First-principles data

[r²SCAN] AlB2-type ScB2: basal-plane ρe-ph at room temperature = 8.464 μΩ·cm, phonon-limited resistivity along the c axis at room temperature = 9.411 μΩ·cm, EPC constant λ = 0.319, electron mean free path (EMFP) at room temperature = 13.44 nm [expt.: resistivity 55 μΩ cm, resistivity 15 μΩ cm (295 K)]
[RPBE] NiCuGa in P3m1, on the lattice of NiCuAl: theoretical energy band gap = 0.00 eV
[PET-MAD-S 1.6 (machine-learned potential)] VNbTi2N4 in Cmmm: bulk modulus B0 = 274 GPa
[PBEsol] Si2CSn in Fmm2 (remark: without LO-TO splitting): highest phonon wavenumber at q = 0 (without LO–TO splitting) = 689 cm^-1
[LDA] Rh2CaSi2 in I4/mmm: electronic DOS in a window of about ±0.2 eV centered on the Fermi energy = 0.309 states/eV per atom
[PBEsol] AlB2-type TiB2 in P6/mmm, +2% biaxial strain in (0001), no Poisson relaxation: electrical resistivity at 300 K = 7.6 μΩ·cm [expt.: unstrained TiB2 (P6/mmm): resistivity 6.7 μΩ cm (single crystal, 298 K, 16.5 and 90 deg from growth axis)]
[PBEsol] rock salt CdS in Fm-3m: ΘD (elastic) = 310.0 K [expt.: CdS (hexagonal, P63mc): Debye temperature 215 K]
[PBEsol] ordered In0.5Ga0.5N in P-4m2, -2.4% uniaxial deformation along [001]: bulk modulus B0 = 163 GPa
[PBEsol] ordered Ta0.5Nb0.5C in P4/mmm (remark: without LO-TO splitting): highest phonon wavenumber at q = 0 (without LO–TO splitting) = 611 cm^-1
[PET-OMAD-S (machine-learned potential)] Cs2AgBiCl6 double perovskite in Fm-3m: average volume per atom = 30.4 Å³ per atom [expt.: volume 31.43 Å³/atom (293 K, diffraction)]
[PW91] rock-salt NbC in Fm-3m, +1.5% uniaxial strain along [001]: electronic DOS in a window of about ±0.2 eV centered on the Fermi energy = 0.368 states/eV per atom, mean Fermi speed = 8.044 10⁵ m/s
[revPBE] In2Au in Fm-3m: average volume per atom = 25.8 Å³ per atom [expt.: volume 22.91 Å³/atom (diffraction)]
[PET-OMAD-S (machine-learned potential)] AlB2-type VB2, P = 5 GPa: bulk modulus B0 = 283 GPa [expt.: VB2 (P6/mmm): bulk modulus 262 GPa (high-pressure X-ray diffraction)]
[GFN1-xTB (tight binding)] zinc blende BeTe, -1% uniaxial deformation along [111]: E_strained − E_unstrained = 1.169 meV atom⁻¹, axial stress under uniaxial loading (tensile positive) = -1.762 GPa
[PBEsol] BN in F-43m, at 6 GPa: theoretical energy band gap = 4.31 eV [expt.: BN (zincblende, F-43m) at ambient pressure: band gap 6.17 eV]
[r²SCAN] TaNb2 in I4/mmm: ⟨ρλ⟩ (orientational average) = 4.648 10⁻¹⁶ Ω m², in-plane ρλ product = 4.330 10⁻¹⁶ Ω m², (ρλ)_c = 5.446 10⁻¹⁶ Ω m², ν (Hill average) = 0.392, longitudinal sound velocity vl (polycrystalline) = 4.635 km/s, polycrystalline shear wave velocity = 1.954 km/s